crystal	space group	functional	m<sub>e</sub>* [m_0]	expt.
Ba<sub>2</sub>YHO<sub>3</sub>	P4/nmm	DFT (r2SCAN)	0.83	-
HgC<sub>4</sub>N<sub>2</sub>H<sub>4</sub>Br<sub>2</sub>	C2/m	r2SCAN+rVV10	1.80	-
RbCdInP<sub>2</sub>	C2/m	r2SCAN+rVV10	0.18	-
Na<sub>4</sub>PrPu<sub>3</sub>S<sub>8</sub>	R-3m	DFT (r2SCAN)	8.40	-
PbCoPuO6	P-31c	r2SCAN+U	14.00	-
KLiHg<sub>2</sub>F<sub>8</sub>	P-1	DFT (r2SCAN)	38.00	-
C3H8N10O4	P-1	r2SCAN+rVV10	5.80	-
Pm2 Rb2 S6 U1	C2/m, monoclinic	r2SCAN+rVV10	23.00	-
Ca<sub>2</sub>Mn(AsO<sub>4</sub>)<sub>2</sub>·2H<sub>2</sub>O	P2<sub>1</sub>/c	r2SCAN+U	0.47	-
Rb<sub>2</sub>K<sub>3</sub>AgP<sub>2</sub>	P6<sub>3</sub>/mmc	r2SCAN+rVV10	0.28	-
CmSeCl	Pnma	DFT (r2SCAN)	0.81	-
CuAu-ordered copper indium sulfide	P-4m2	DFT (r2SCAN)	0.10	CuInS2 (I-42d): electron mass = 0.16 m_e